Compound, Space group, System, Theory, Theoretical bandgap energy [eV], lab value
monoclinic ZrW2MoSe3S5, "Pm, no. 6", +0.5% uniaxial deformation along [100], HSE06+D3(BJ), 0.00, -
trigonal ordered In0.5Ga0.5P, "P3m1, no. 156", "biaxial ε∥ = +1.5%, (0001) plane", HSE, 1.13, "unstrained In0.5Ga0.5P (alloy, F-43m): band gap = 1.9 eV (295 K)"